Calculated properties

Q: What does PBEsol give for a (112̄0)-oriented surface of yttrium scandium aluminum oxide Y₂ScAlO₆ in R3̄, No. 148 (thickness t = 8.2 Å)?
A: The γ_surf is 1.23 J m-2.

Measurements on Si0.5Ge0.5 (alloy, amorphous) find an optical gap of 1.45 eV (film, hydrogenated a-Si,Ge:H, about 50 at.% Ge, glow discharge, Tauc plot).
Task: estimate the GFN1-xTB (tight binding) result for SiGe in Pm (remark: doubtful: the gap is so narrow that the bands may be crossed or inverted).
Answer: calculated bandgap energy 0.12 eV

Q: What does r2SCAN give for a (100) film of VO2 (about 11 Å thick, with Se for the outermost O)?
A: The density of electronic states g(E) within roughly 0.2 eV on either side of the Fermi level is 0.358 states/eV per atom, the DOS spin polarization near E_F is 86.62 % and the largest local spin magnetic moment μ_spin is 1.096 Bohr magnetons.

Task: estimate the PBEsol result for the (11-20) surface of Pb3SSeTe in P3m1 (4.3 Å film).
Answer: electron affinity 3.31 eV

Q: What does PBEsol give for a film, in (100) orientation, of Nb₂C (niobium subcarbide) (thickness ≈ 11 Å, Ta substituted for the outermost Nb)?
A: The calculated bandgap energy is 0.00 eV.

Q: What does PBE give for the Sc-Ta-Cd compound Sc₃Ta₃Cd₂ in P4̄m2, No. 115?
A: The lattice parameter along the a axis is 4.362 Å and the unit cell dimension c is 8.495 Å.

Q: What does WC give for a film, in (110) orientation, of InTe (indium(II) telluride) (thickness ≈ 11 Å, Pb substituted for the outermost In)?
A: The calculated bandgap energy is 0.00 eV.

Q: What does PBE give for a Hf atom occupying a Zr lattice site (Hf(Zr)) in SrZrO₃ (strontium zirconium oxide) in Imma, No. 74 (sublattice concentration 1/6)?
A: The lattice parameter along the a axis is 5.860 Å, the b-axis lattice constant is 8.226 Å, the unit cell dimension c is 5.866 Å, the average distance from the dopant site to its 6 nearest neighbors is 2.099 Å and the relative change in volume per atom is -0.222 %.

Q: What does PBEsol give for N substituting for O (next to 2 Mg and 4 Zn) in MgZnO2 in Pmmn (under -2% of biaxial strain in the (010) plane, 1 in 16)?
A: The total spin moment per cell is 0.999 Bohr magnetons and the largest local spin magnetic moment μ_spin is 0.296 Bohr magnetons.

Q: What does PBE give for a (111)-oriented surface of Au-Cd compound Au₃Cd in Pm3̄m, No. 221 (thickness t = 4.9 Å)?
A: The mean NN distance is 2.949 Å and the minimum atomic pair distance r_min is 2.941 Å.

Q: What does Tersoff (force field) give for Si₃C₅ in P4̄3m, No. 215?
A: The maximum zone-centre phonon frequency ω_max of the modelled cell is 2322 cm^-1 and the ΔH_mix from the Fd3̄m end members C and Si is 89.14 meV atom⁻¹.

Measurements on La (P63/mmc) find a volume of 37.42 Å³/atom (diffraction).
Q: What does PBE give for α-lanthanum metal?
A: The average volume per atom is 37.4 Å³ per atom.

Experimentally, Sb2Se1.5Te1.5 (alloy) has an optical gap of 0.09 eV (optical properties).
Q: What does HSE06@PBE give for ordered Sb₂Se₁.₅Te₁.₅ in Cm, No. 8 (remark: doubtful: a single step from semilocal orbitals may not be sound here)?
A: The calculated bandgap energy is 0.20 eV.

Q: What does r2SCAN+rVV10 give for GeSb₂Se₂Te₂ in R3m, No. 160?
A: The calculated smallest direct gap is 0.472 eV.

Task: estimate the PET-OMAD-S+D3(BJ) (machine-learned potential) result for ordered AlTe₀.₅Se₀.₅ in R3m, No. 160.
Answer: average volume per atom 25.9 Å³ per atom

Task: estimate the PBE0@PBE result for a (112̄0)-oriented surface of Y₂O₂Se (yttrium oxyselenide) in P3̄m1, No. 164 (thickness t = 7.7 Å).
Answer: ionization potential 5.44 eV

Q: What does PW91 give for L10 CuNi (remark: doubtful: it includes the strain energy of another functional's geometry)?
A: The ΔH_mix from the Fm3̄m end members Cu and Ni is 48.21 meV atom⁻¹.

When CdTiO3 (orthorhombic, Pnma) is measured, the density is 6.5 g/cm³ (298 K).
Q: What does PBEsol give for CdTiO₃ (cadmium titanium oxide) in R3c, No. 161?
A: The lattice parameter along the a axis is 5.346 Å, the unit cell dimension c is 13.62 Å, the density is 6.153 g/cm³, the mean NN distance is 1.942 Å and the average distance from Cd to its 6 nearest neighbors is 2.352 Å.

Measurements on In2O3 (Ia-3) find an ionisation energy of 8.15 eV.
Q: What does LAK give for a (110)-oriented surface of In₂O₃ (indium sesquioxide) in C2/m, No. 12 (thickness t = 9.5 Å)?
A: The ionization potential is 6.28 eV.

In the lab, bulk Sb2SeTe2 (alloy, R-3m) shows a band gap of 0.42 eV (98 K, FTIR).
Q: What does HSE06 give for a two-dimensional crystal of Sb₂SeTe₂ in R3̄m, No. 166 (number of layers: 1)?
A: The calculated bandgap energy is 1.14 eV.

Q: What does LDA give for a neutral vacant Ga site (Va(Ga)) in ordered TiGa₀.₅Al₀.₅ in Cmmm, No. 65 (relative to the pure elements, supercell of 32 atoms)?
A: The formation enthalpy is 2.87 eV.

Task: estimate the r2SCAN+D3(BJ) result for a neutral vacant O site (Va(O)) (site 3 of 6) in magnesium gallium aluminum oxide Mg₃GaAlO₆ in R3m, No. 160 (relative to the pure elements, supercell of 44 atoms) (remark: doubtful: it includes the strain energy of another functional's geometry).
Answer: formation enthalpy 6.41 eV

Task: estimate the PBE+D3(BJ) result for a neutral Sn-on-S antisite (site 3 of 4) in Sn4S4Se3Te in P3m1 (36-atom cell, from the pure elements).
Answer: formation enthalpy 1.52 eV

Q: What does PBEsol give for a (100)-oriented surface of Cs₂SnBrCl₅ in I4mm, No. 107 (thickness t = 3.7 Å)?
A: The electron affinity is 4.00 eV.